DFT results

## Ba1 Hf2 O6 Sr1 in Pmm2
PBE results
V/N: 14.6 Å^3/atom

## MgAg6Cl8 in Fm-3m, +1.6% biaxial strain in the (110) plane
PBE0@PBE results
calculated minimum vertical band gap: 3.309 eV

## Al3 Ga1 N4 in P3m1, ε_biax = -1.5% in the (0001) plane
revPBE+D3(BJ) results
calculated minimum vertical band gap: 3.453 eV
experiment: Al3 Ga1 N4 (alloy, P63mc): band gap 5.2 eV (film, doped, 295 K, photoluminescence)

## Bi2 Br2 Sn1 Zr1, atomically thin sheet
PBE results
formation energy per atom: -0.43 eV/atom

## NaAlSi2O6 jadeite, ε_biax = -1.5% in the (001) plane
HSE06@PBE results
calculated band gap E_g: 7.65 eV

## zircon-type ZrSiO4, ε_biax = -1.5% in the (100) plane
HSE06@PBE results
calculated minimum vertical band gap: 7.137 eV

## Hf2ZrSSe5 in P3m1
PBE+D3(BJ) results
incompressibility: 37 GPa

## hexagonal dicobalt germanide, under 5 GPa pressure
PET-MAD-S 1.6 (machine-learned potential) results
V/N: 10.9 Å^3/atom